DFT results

compound  symmetry  system  functional  remark  calculated band gap E_g [eV]  observed
scandium gallium aluminum nitride (ScGaAl₂N₄)  P3m1  +0.75% equibiaxial strain in (0001)  GLLB-SC  -  5.05  -
GaBN₂  Pmm2  pressure: 3 GPa  LDA  -  2.13  -
niobium vanadium nitride (NbVN₂)  P6̄  +3% equibiaxial strain in (0001)  PBEsol  -  0.00  -
In₄Al₄As₃Sb₅  Pmm2  -  TPSS  -  0.44  -
1T-SnSe₂  P3̄m1  -  HSE06  -  1.04  band gap = 1.0 eV (CdI2 type (C6), indirect)
indium scandium nitride (In₃ScN₄)  P3m1  in the unit cell of In₃AlN₄  PBEsol0  -  2.36  -
Pb₃Se₂Te  C2/c  -0.8% equibiaxial strain in (100)  PBE  -  0.43  -
barium hafnium iron silicide (BaHfFe₂Si₂)  P4mm  -  WC  -  0.00  -
SnSiGeO₆  P1  -4.5% equibiaxial strain in (001)  HSE06@PBE  -  4.92  -
SnGe₅Se₂Te₄  Cm  -1% uniaxial deformation along [001]  HSE06@PBE  doubtful: the step to a band edge, which was taken from another method's bands, may not hold here  0.75  -
gallium aluminum nitride (Ga₂AlN₃)  Cm  -  HSE06@PBE  -  3.51  Ga2AlN3 (alloy, P63mc): band gap = 4.09 eV (film, photoluminescence peak)
molybdenum rhenium sulfide (Mo₃ReS₈)  P6̄m2  +3% equibiaxial strain in (0001)  HSE03  -  0.00  -
Ni-Ag-Cu compound NiAgCu₂  R3̄m  -  revTPSS  -  0.00  -
Ga4P2AsSb  R3m  -  PBEsol  -  0.00  -
tantalum platinum selenide (TaPtSe₄)  C2/c  +1.5% uniaxial deformation along [010], cell otherwise fixed  PBE+D3(BJ)  -  0.00  -
PdNiGe2  Pmn21  +1.2% biaxial strain in the (001) plane  PBEsol  -  0.00  -